TPSS gives Ti4Al2CN (P-3m1) a density of states at the Fermi energy of 0.492 states/eV per atom.

r2SCAN gives TiBi2SrO6 (#155) a directionally averaged hole effective mass (harmonic mean) of 0.570 mₑ.

PBE gives AlY4N5 (#166) a crystal density of 5.573 g cm⁻³, a mean nearest-neighbour distance of 2.365 Å, an a-axis lattice constant of 3.380 Å, a lattice parameter c of 40.89 Å and an Y-site bond length averaged over the 6 nearest neighbours of 2.417 Å.

r2SCAN+D4 predicts that MgLi2SiS4 (Pmn21) (remark: doubtful) has a directionally averaged hole effective mass (harmonic mean) of 1.453 mₑ.

BLYP gives GaPO4 (gallium phosphate) (#82) an atomic volume of 16.2 A^3/atom. Measurements on GaPO4 (P3121) find a volume of 12.60 Å³/atom (173 K, diffraction).

rev-vdW-DF2 predicts that Hg2SeTe (C2/m) has a crystal density of 9.321 g cm⁻³, a mean nearest-neighbour distance of 2.914 Å, an a-axis lattice constant of 13.18 Å, a b lattice parameter of 4.143 Å, a lattice parameter c of 8.280 Å and a ∠(a, c) of the conventional cell of 106.7 °.

r2SCAN+D3(BJ) gives InSc2N3 (#164) ((10-10) in-plane biaxial strain of -2%) a mean high-frequency relative permittivity of 8.404 and a long-wavelength index of refraction (isotropic average) of 2.899.

LDA predicts that L10 ZnPt (#123) ((001) in-plane biaxial strain of -1%) (remark: without LO-TO splitting) has a highest-frequency Γ mode without LO–TO splitting of 216 cm⁻¹.

PBE+U gives Hf2Ni2BaO8 (#148) a formation energy per atom of -2.44 eV atom⁻¹.

MACE-MPA-0 (machine-learned potential) gives Ni9PtFe2 (#123) an atomic volume of 11.5 A^3/atom.

PBE predicts that HfTaN2 (P-6m2) has an a-axis lattice constant of 3.043 Å, a lattice parameter c of 5.571 Å, a crystal density of 14.40 g cm⁻³ and a mean nearest-neighbour distance of 2.228 Å.

PBE predicts that SnTiCa2O6 (#38) has an atomic volume of 14.0 A^3/atom.